DFT results

As measured, unstrained Ta2O5 (Pmmm) has a volume of 12.73 Å³/atom (diffraction). With GGA-PBEsol, we obtain for Ta2O5 [Cmmm] (uniaxial strain ∥ [010]: +1.6%) an atomic volume of 14 Å³/atom.
Calculations on Al2B3N5 [R3m] (uniaxial [0001] strain of +3%, laterally clamped) with GGA-PBEsol yield a mean nearest-neighbour distance of 1.647 angstrom, a shortest bond length from B to its first coordination sphere of 1.550 angstrom and a distance from B to its farthest first-shell neighbor of 1.699 angstrom.
Calculations on GaSc3O6 [R-3] (under 3 GPa pressure) with GGA-PBE yield a lowest optical phonon frequency at Γ (imaginary shown as negative) of 166.4 cm^-1, a mean electronic dielectric constant ε∞ of 4.514, a n_avg (long-wavelength limit, mean over directions) of 2.125 and a birefringence (ne − no) of -0.113.
Calculations on Mn3FePd3Ni [Imm2] (uniaxial strain ∥ [100]: +3%) with GGA-PBEsol (remark: not the ground state) yield a distance from Mn to its farthest first-shell neighbor of 2.824 angstrom and an average transverse strain of -0.968 %.